First-principles data

[PET-OMat-S (machine-learned potential)] NiAl6 (R-3m): formation energy = -0.13 eV/atom
[GGA-PBEsol] AuGaAl, (110)-oriented slab, t ≈ 11 Å, outermost Al atoms replaced with Mg: density of states N(E) averaged over approximately EF ± 0.2 eV = 0.382 states/eV per atom
[PBE0@PBE] GeI2 (R-3m), sheet, 1 layer: ionization energy = 6.64 eV
[HSE06 hybrid DFT] TiSTe, 2D slab: computed electronic band gap = 0.67 eV
[r2SCAN meta-GGA] Ta2AsP (Imm2), (010) surface, 5.0 Å film: density of states N(E) averaged over approximately EF ± 0.2 eV = 0.781 states/eV per atom
[r²SCAN+D3(BJ)] monoclinic As2SSe2 (No. 8), 2D slab, 2-layer slab (remark: doubtful): ionization energy = 5.30 eV
[GGA-PBEsol] TaVF (Cm), (010) surface, 6.1 Å film: density of states N(E) averaged over approximately EF ± 0.2 eV = 0.793 states/eV per atom
[r2SCAN meta-GGA] rhombohedral ordered InP0.5As0.5 (No. 160): a = 4.248 angstrom, lattice parameter c = 41.63 angstrom
[PET-OMat-S+D3(BJ) (machine-learned potential)] rhombohedral Zr2Pt2GeSi (No. 160): formation energy = -1.01 eV/atom
[GGA-PBEsol] rhombohedral ordered In0.8Al0.2Sb(11-20) surface (No. 160), d_slab = 6.8 Å: conduction band minimum below the vacuum level = 4.57 eV
[GGA-PBE] cubic gold(110) surface (No. 225), d_slab = 8.7 Å: workfunction = 5.03 eV [measured: work function 5.2 eV (fcc, single crystal, (110) face)]
[DFT-LDA] ordered TiSi0.5Ge0.5, (010)-oriented slab, thickness t ≈ 7 Å (ordered-cell indices), Pt substitution at the outermost Ge sites (remark: doubtful): density of states N(E) averaged over approximately EF ± 0.2 eV = 0.931 states/eV per atom
[MEAM (force field)] rock-salt titanium nitride(001) surface (No. 225), d_slab = 10.4 Å: surface energy σ = 1.30 J m-2
[GGA-PBE] monoclinic TaNb5C2N4 (No. 8): density ρ = 8.525 g/cm^3, average nearest-neighbour interatomic distance = 2.100 angstrom, a = 10.60 angstrom, b = 5.859 angstrom, lattice parameter c = 5.228 angstrom, lattice parameter β (conventional cell) = 119.5 °
[GGA-PBE] MnPtS4, 2D slab: formation energy = -0.43 eV/atom
[GGA-PBE] WC (P63/mmc): atomic volume = 10.6 Å³/atom [measured: WC (P-6m2): volume 10.32 Å³/atom (diffraction)]
[AM05] tetragonal WSi2 (I4/mmm), (001) surface, 3.9 Å film (remark: doubtful: it includes the strain energy of another functional's geometry): surface energy σ = 2.72 J m-2
[r2SCAN meta-GGA] WV3O8 (Pmm2): density of states N(E) averaged over approximately EF ± 0.4 eV = 0.293 states/eV per atom, near-EF spin polarization = 60.67 %, maximum site-projected spin moment = 1.538 μ_B
[GGA-PBEsol] Mo2Fe, (001) film, about 13 Å thick ({110} on the underlying cubic axes): density of states N(E) averaged over approximately EF ± 0.2 eV = 0.906 states/eV per atom, near-EF spin polarization = 4.44 %, maximum site-projected spin moment = 2.233 μ_B
[GGA-PBE] tetragonal indium bismuthide(100) surface (No. 129), d_slab = 7.3 Å (remark: doubtful: it includes the strain energy of another functional's geometry): surface energy σ = 0.32 J m-2
[GGA-PBEsol] monoclinic Pb4S2SeTe (No. 10), point defect Te_Se⁰, periodic cell with 32 atoms: computed width of the largest electronic gap close to EF = 0.347 eV, computed HOMO-LUMO gap = 0.347 eV
[GGA-PBEsol] tetragonal Li2Sn5 (No. 127), point defect Au_Li, sublattice concentration 1/8: a = 10.25 angstrom, lattice parameter c = 3.087 angstrom, average distance from the dopant site to its 12 nearest neighbors = 3.112 angstrom, volume change per atom = 0.866 %
[GGA-PBE] K4Na4SiGe3As8 (C2) (remark: doubtful): electron effective mass = 0.15 m_0
[DFT-LDA] orthorhombic antimony triselenide (No. 62), 2D slab, 1L nanosheet (remark: doubtful: it includes the strain energy of another functional's geometry): formation energy = -0.16 eV/atom
[PBE0] monoclinic Ca2Si2As2PBr3 (No. 8) (remark: doubtful: it includes the strain energy of another functional's geometry): energy relative to the composition-weighted average of Ca2Si2As3Br3 and Ca2Si2P3Br3 in their Cm forms = -4.299 meV/atom
[PW91] copper, (001)-oriented slab, t ≈ 11 Å, outermost Cu atoms replaced with Pd: workfunction = 5.19 eV
[r²SCAN+rVV10] trigonal Sc5InN6 (No. 164), point defect Si_N (site 3 of 3), sublattice concentration 1/18: computed width of the largest electronic gap close to EF = 0.384 eV, computed HOMO-LUMO gap = 0.000 eV
[DFT-LDA] BiSbSeTe2 (R3m) (remark: doubtful: the gap is so narrow that the bands may be crossed or inverted): computed smallest valence-to-conduction band gap at the same k-point = 0.106 eV
[rev-vdW-DF2] Al3GaP2Br2, 2D slab (remark: doubtful): workfunction = 4.92 eV
[PET-OMat-S (machine-learned potential)] orthorhombic ordered NiGe0.5Si0.5(110) surface (No. 25), d_slab = 4.5 Å: surface energy σ = 0.77 J m-2
[GGA-PBE] spinel cobalt gallate, point defect V_Ga⁰, periodic cell with 28 atoms (remark: doubtful): net spin magnetic moment per cell = 0.015 μ_B, maximum site-projected spin moment = 2.800 μ_B
[GGA-PBE] trigonal Ga2AlN2As (No. 156), point defect Cd_Al, sublattice concentration 1/4 (remark: doubtful: it includes the strain energy of another functional's geometry): substitution energy = 1.66 eV